Computed values

Compound	Space group	Case	Method	Result	measured
Cs2Rb2OBr2	I4/mmm	Cl(O), 1 in 5	HSE	calculated largest spacing between adjacent energy levels near the Fermi level 2.010 eV; calculated occupied-unoccupied gap 0.000 eV	-
PtV2Te6	C2/m	2D slab, 2 layers	r²SCAN+D3(BJ)-ATM	workfunction 5.1 eV	-
TaNi2Ga	Fm-3m	-	r²SCAN+rVV10	mean density of states in a window of roughly ±0.2 eV centred on E_F 0.508 states/eV per atom; mean Fermi velocity ⟨v_F⟩ 3.923 10⁵ m/s	-
MoGe2	P6222	-	GGA-PBEsol	volume 15 A^3/atom	MoGe2 (Pnma): volume = 15.65 Å³/atom (diffraction)